DFT results

Crystal & Space group & System & Method & Remark & Result & experiment \\
\hline
FeNi6 & I4/mmm & (100) surface, 3.7 Å film & DFT-PBEsol & - & electronic density of states near the Fermi level (within about 0.2 eV) 1.467 states/eV per atom; spin polarization ratio near the Fermi energy -75.57 %; highest spin magnetic moment among all atomic sites 2.793 Bohr magnetons & - \\
MgScCu$_{2}$ & P6$_{3}$/mmc, hexagonal & - & PET-OMat-S (machine-learned potential) & - & compression modulus 77 GPa & - \\
kesterite copper zinc germanium sulfide & - & point defect $\mathrm{In_{Cu}}$ (site 1 of 2), 1 out of 8 & mBEEF & - & optical reflectance for 589 nm light 23.55 %; refractive index at a wavelength of 589 nm 2.714; imaginary refractive index (589 nm) 0.637; refractive index at a wavelength of 193 nm 2.613; imaginary refractive index (193 nm) 1.526 & - \\
Mn$_{2}$GaGe & I4mm, tetragonal & - & DFT-r2SCAN & doubtful & electronic density of states near the Fermi level (within about 0.2 eV) 0.423 states/eV per atom; average Fermi velocity 2.154 10⁵ m/s; spin polarization ratio near the Fermi energy 90.77 %; highest spin magnetic moment among all atomic sites 2.420 Bohr magnetons & - \\
CdZn$_{3}$S$_{4}$(100) surface & Pmn2$_{1}$, orthorhombic & 9.6 Å thick layer & DFT (LDA) & - & electron affinity (EA) 3.86 eV & - \\
Mn$_{2}$SSe$_{2}$ & R$\bar{3}$m, rhombohedral & free-standing 2D crystal, 1-layer-thick film & DFT (LDA) & - & electronic density of states near the Fermi level (within about 0.2 eV) 0.826 states/eV per atom; spin polarization ratio near the Fermi energy 30.05 %; highest spin magnetic moment among all atomic sites 3.045 Bohr magnetons & - \\
TaNbP$_{2}$ & Pc, monoclinic & neutral point defect $\mathrm{V_{P}}$ (next to 1 Nb and 5 Ta), 32-atom simulation cell & DFT (LDA) & - & calculated highest occupied to lowest unoccupied eigenvalue gap 0.000 eV & - \\
zinc-blende indium arsenide & - & neutral point defect $\mathrm{V_{As}}$, 32-atom simulation cell & DFT-PBEsol & doubtful & net magnetic moment of the simulation cell (spin only) 0.275 Bohr magnetons; highest spin magnetic moment among all atomic sites 0.011 Bohr magnetons & - \\
ZnInF6 & R-3 & (11-20) surface, 5.3 Å film & mTASK & - & vacuum work function 10.16 eV & - \\
GeTe & R-3m & - & rVV10 & - & average volume per atom 30.1 Å³/atom & GeTe (Fm-3m): volume 27.27 Å³/atom (diffraction) \\
HgSiO$_{3}$ & R$\bar{3}$c, rhombohedral & - & DFT-PBEsol & doubtful & static ε$_{r}$ 23.3 & - \\
Ba$_{2}$Sr$_{2}$Zn & I4/mmm, tetragonal & - & SOGGA & doubtful: it includes the strain energy of another functional's geometry & formation enthalpy -0.03 eV atom⁻¹ & - \\
ReCr$_{2}$O$_{6}$(101) surface & P4$_{2}$/mnm, tetragonal & 8.0 Å thick layer & DFT-HSE06 & - & net magnetization 0.78 Bohr magnetons per atom & - \\
Ni$_{3}$Ge & - & (100)-oriented film, t ≈ 9 Å, outermost Ni atoms replaced with Cu & DFT-PBEsol & doubtful & electronic density of states near the Fermi level (within about 0.2 eV) 0.699 states/eV per atom & - \\
Rb$_{3}$NiO$_{2}$ & - & (100)-oriented film, t ≈ 9 Å, outermost Rb atoms replaced with Cs & DFT-PBEsol & - & net magnetization 0.17 Bohr magnetons per atom & - \\
BaNbP$_{2}$O$_{8}$ & C2/m, monoclinic & neutral point defect $\mathrm{V_{O}}$ (site 1 of 3), 36-atom simulation cell & rMS-RPBEl & - & electronic density of states near the Fermi level (within about 0.4 eV) 0.302 states/eV per atom & - \\
WTiO$_{4}$(001) surface & P2$_{1}$, monoclinic & 5.1 Å thick layer & PBEsol+DMFT & - & largest screened d-shell local moment in the paramagnetic phase 0.000 Bohr magnetons; largest instantaneous d-shell magnetic moment 1.255 Bohr magnetons & - \\
SrMgIn$_{2}$Al & I$\bar{4}$m2, tetragonal & neutral point defect $\mathrm{Sr_{In}}$, 25-atom simulation cell & DFT-r2SCAN & - & average outward displacement of the defect's nearest neighbors 0.382 Å; displacement d$_{max}$ of the most displaced host atom 0.552 Å & - \\
Sr$_{2}$ScPd$_{7}$P$_{3}$ & I$\bar{4}$m2, tetragonal & point defect $\mathrm{K_{Sr}}$, 1 out of 4 & DFT-HSE06 & - & electronic density of states near the Fermi level (within about 0.4 eV) 0.340 states/eV per atom & - \\
LaLu$_{3}$Al$_{4}$O$_{12}$ & Im$\bar{3}$m, cubic & - & HISS & doubtful: it includes the strain energy of another functional's geometry & mixing energy relative to LaAlO$_{3}$ and LuAlO$_{3}$ in the Pm$\bar{3}$m structure 6.201 meV per atom & - \\
ferroelectric lithium tantalate & R3c, rhombohedral & point defect $\mathrm{Sc_{Ta}}$, 1 out of 14 & TASK & - & calculated widest band gap in the vicinity of the Fermi level 4.138 eV; calculated highest occupied to lowest unoccupied eigenvalue gap 0.569 eV & undoped LiTaO3 (R3c): band gap 4.7 eV \\
MnAl3 & - & (100) film, about 9 Å thick, with Ga for the outermost Al & DFT-PBEsol & - & electronic density of states near the Fermi level (within about 0.2 eV) 0.522 states/eV per atom; spin polarization ratio near the Fermi energy -2.87 %; highest spin magnetic moment among all atomic sites 2.655 Bohr magnetons & - \\
TaNb$_{2}$WS$_{8}$ & Pmm2, orthorhombic & point defect $\mathrm{P_{S}}$ (next to 1 Nb and 2 Ta), 1 out of 16 & r2SCAN+SOC & doubtful: it includes the strain energy of another functional's geometry & substitution energy 2.16 eV & - \\
SnCuAg2Se4 & I-4 & neutral Sn monovacancy, 32-atom supercell, elemental reference states & PET-OMat-S (machine-learned potential) & - & defect formation enthalpy ΔH$_{f}$ 3.44 eV & - \\